Computed values

Sr4FeOS4 (space group P63mc); DFT-r2SCAN; cell volume per atom 24.1 Å³ per atom
C6P2O5 (space group P321); r2SCAN+rVV10; cell volume per atom 12.6 Å³ per atom
thorium tin telluride ThSn2Te4 (space group I-42d); r2SCAN+rVV10; cell volume per atom 31.9 Å³ per atom
lithium silver iodide LiAg3I4 (space group P-43m); r2SCAN+rVV10; cell volume per atom 33.9 Å³ per atom
Zr2Cu intermetallic (space group I4/mcm), ISPIN = 1; DFT-r2SCAN; cell volume per atom 19.0 Å³ per atom; vs experiment: Zr2Cu (I4/mmm): volume 19.33 Å³/atom (diffraction)
potassium silver sulfide K3AgS2 (space group Ibam); DFT-r2SCAN; cell volume per atom 31.7 Å³ per atom
Cs2PrSbSe (space group C2/m); DFT-PBE; cell volume per atom 50.4 Å³ per atom
AlBO3 (space group Pna21); DFT-r2SCAN; cell volume per atom 7.7 Å³ per atom; vs experiment: AlBO3 (R-3c): volume 7.91 Å³/atom (diffraction)
cesium silver selenide Cs3AgSe2 (space group R-3c); DFT-r2SCAN; cell volume per atom 45.2 Å³ per atom
Si3B4O12 (space group Cm); DFT-r2SCAN; cell volume per atom 23.1 Å³ per atom
lanthanum magnesium titanium oxide La2MgTiO6 (space group I4/m); DFT-HSE06; cell volume per atom 12.0 Å³ per atom; vs experiment: La2MgTiO6 (P21/c): volume 12.10 Å³/atom (diffraction)
PaAu2 (space group P6/mmm); DFT-r2SCAN; cell volume per atom 20.9 Å³ per atom
thallium platinum selenide Tl2PtSe2 (space group Cmmm); r2SCAN+rVV10; cell volume per atom 26.0 Å³ per atom
Rb2NaAu3Bi2 intermetallic (space group R-3m); r2SCAN+rVV10; cell volume per atom 30.2 Å³ per atom
HgNO3 (space group C2/m); r2SCAN+D4; cell volume per atom 15.6 Å³ per atom; vs experiment: HgNO3 (P21): volume 15.12 Å³/atom (diffraction)
Ca2LuCu4 (space group R-3m); DFT-r2SCAN; cell volume per atom 22.6 Å³ per atom